Calculated properties

At the LDA level, CdInGaTe4 (space group P222, #16) shows a V/N of 32 Å³/atom. According to LDA, Ga3AlAs4 (space group Cm) (-1.5% biaxial strain in the (010) plane) has a first-shell Ga bond distance (max.) of 2.430 Å and a lattice strain perpendicular to the (010) planes of 1.022 %. According to PBE, Nb2Zr2N3 (space group I4/mmm, #139) (ε = +3.6% along [110], all other strain components zero) has an electronic density of states near the Fermi level (within about 0.2 eV) of 0.478 states/eV per atom, a strain energy of 18.89 meV/atom and an applied uniaxial stress (σ > 0 for tension) of 12.79 GPa. At the PBEsol level, BaCd2P2 (space group P-3m1, #164) (at 6 gigapascals) shows a hole conductivity effective mass (directional harmonic mean) of 0.191 m0. At the LDA level, CdGeSe2 (space group I4/mcm, #140) (remark: doubtful: it includes the strain energy of another functional's geometry) shows a formation energy of 0.0 eV/atom. According to PBEsol, NaBiZr2O6 (space group R3) (-1% biaxial strain in the (10-10) plane) has a frequency of the lowest Γ-point optical mode (negative values denote imaginary frequencies) of 116.2 cm⁻¹, a one-third of the trace of the high-frequency dielectric tensor of 5.313 and a polarization-averaged long-wavelength refractive index of 2.305. At the PBEsol level, Co3NiSi8 (space group R-3m, #166) (biaxially strained by -2% in the (0001) plane) shows an a-axis lattice constant of 3.686 Å, a c of 37.53 Å, a theoretical density of 5.190 g cm⁻³, an average nearest-neighbour interatomic distance of 2.272 Å, a minimum first-shell distance around Si of 2.255 Å and a first-shell Si bond distance (max.) of 2.658 Å. According to r2SCAN, BaS (space group P63/mmc) (started as NiAs type) has a V/N of 33 Å³/atom. When BaS (Fm-3m) is measured, the volume is 32.58 Å³/atom (diffraction). At the TPSS level, hawleyite (cadmium sulfide) (ε_biax = +3% in the (111) plane, all other strains zero) shows a calculated bandgap energy of 1.0 eV. Measurements on unstrained CdS (sphalerite, F-43m) find a band gap of 2.42 eV (298 K). At the PBE level, SnGe2O6 (space group C2, #5) (biaxially strained by +2.4% in the (001) plane) shows a hole conductivity effective mass (directional harmonic mean) of 4.318 m0, a strain energy of 2.158 meV/atom and a mean biaxial stress (tension positive) of 1.173 GPa. According to LAK, nickel (space group Fm-3m, #225) has a net magnetization of 0.8 μB/atom. In experiments on it, the saturation moment per atom is 0.606 μB (fcc, 0 K). At the r2SCAN level, Cd3Hg2S3Se2 (space group R3m, #160) (biaxially strained by -1% in the (0001) plane) shows a V/N of 27 Å³/atom. At the PBE level, GaAlN2 (space group P3m1, #156) shows a hole conductivity effective mass (directional harmonic mean) of 0.722 m0. At the PBE+D3(BJ) level, platinum disulfide (space group P-3m1, #164) shows a V/N of 17 Å³/atom. When it is measured, the volume is 18.26 Å³/atom (diffraction). At the PBE level, Re3FeAs10 (space group P-1) shows a V/N of 18 Å³/atom. At the PBE level, TmMn3Pt8Si4 (space group R3m, #160) shows a formation energy of -0.5 eV/atom. According to LDA, Sn2GeSiO8 (space group Cmm2, #35) has an average electron effective mass of 0.23 m0. At the PBE level, IrNi3Ge2Si2 (space group Pm, #6) (biaxially strained by +3% in the (001) plane) shows a calculated bandgap energy of 0.0 eV. At the GW (G₀W₀@PBE) level, Mg2STe (space group P3m1, #156) (biaxially strained by -1.2% in the (11-20) plane) shows a calculated bandgap energy of 2.7 eV. According to PBEsol, Hf6CoNi3Si6 (space group Cm, #8) (biaxially strained by -0.75% in the (001) plane) has a V/N of 15 Å³/atom. According to LDA, PbGe2C (space group P3m1, #156) has a V/N of 19 Å³/atom. At the PBE+U level, AgMnInF6 (space group P321) shows a formation energy of -2.5 eV/atom. At the PET-OMat-S (machine-learned potential) level, CoNiCu2 (space group P3m1, #156) shows a C44 of 51.51 GPa. At the PW91 level, tin dioxide (space group P63/mmc, #194) shows a calculated smallest valence-to-conduction band gap at the same k-point of 0.692 eV. In experiments on SnO2 (P42/mnm), the band gap is 3.6 eV (n-type). At the TPSS level, WPdGe (space group P4/nmm, #129) (remark: doubtful: it includes the strain energy of another functional's geometry) shows a formation energy of 0.0 eV/atom. According to PW91, AlGaB2N4 (space group Amm2) (-1% uniaxial strain along [001]) has a hole conductivity effective mass (directional harmonic mean) of 0.639 m0. According to GLLB-SC, alumina (space group P3121, #152) has a calculated bandgap energy of 7.2 eV. In experiments on Al2O3 (sapphire, R-3c), the band gap is 9.25 eV. At the PBEsol level, a 2D slab of TiHf2S6 shows a VBM depth below vacuum of 6.1 eV. At the PBE+SOC level, cubic barium stannate (space group Pm-3m, #221) (-0.5% [001] uniaxial strain) shows a calculated smallest valence-to-conduction band gap at the same k-point of 0.834 eV. In experiments on unstrained BaSnO3 (cubic perovskite, Pm-3m), the smallest direct gap is 3.1 eV (single crystal, optical transmission). At the PBE level, ScCuMn2S4 (space group P4/mmm, #123) (remark: doubtful) shows a mean distance between the Mn site and its first-shell neighbors of 2.060 Å. At the r2SCAN level, Al3PAs2 (space group Imm2, #44) shows a calculated smallest valence-to-conduction band gap at the same k-point of 1.934 eV. At the GFN1-xTB (tight binding) level, W3MoS4Se4 (space group P3m1, #156) (-2.4% [1-100] uniaxial strain) (remark: doubtful) shows an average electron effective mass of 0.92 m0.